Computed values

crystal & symmetry & case & theory & remark & result & experiment \\
\hline
NiTi$_2$Te$_4$ & C2/m & - & PBEsol & - & bulk modulus 75 GPa & - \\
TiS$_2$ & - & 2D sheet & HSE06 & - & theoretical smallest direct gap 1.161 eV & - \\
Au4AgGa & Cmmm & - & HSE06 & without LO-TO splitting & highest zone-center phonon 152 cm⁻¹ & - \\
BaScAuTe$_3$ & Cmcm & -2.4% equibiaxial strain in (001) & r²SCAN+SOC & - & theoretical band gap 0.33 eV & - \\
Mn$_2$CoAl & F$\bar{4}$3m & +1.5% equibiaxial strain in (110) & r2SCAN & - & magnetic moment 2.00 μB per atom & unstrained Mn2CoAl (F-43m): saturation moment per atom = 0.4825 μB (polycrystal, spontaneous magnetisation from isotherms at 2 K up to 10 T) \\
ScBi & P2$_1$3 & - & PET-OMAD-S (machine-learned potential) & - & shear modulus (Hill average) 35.69 GPa; Young's modulus (Hill average) 90.91 GPa; elastic constant C11 124.3 GPa; elastic constant C12 38.22 GPa; elastic constant C44 31.49 GPa; Poisson's ratio (Hill average) 0.274 & - \\
Co$_4$NiPt$_4$Cu & Cm & under an applied pressure of 4.5 GPa & r2SCAN & - & magnetic moment 0.99 μB per atom & - \\
Cu$_6$In$_2$BiSb & P$\bar{6}$m2 & - & PBEsol & - & volume 17.6 Å³ per atom & - \\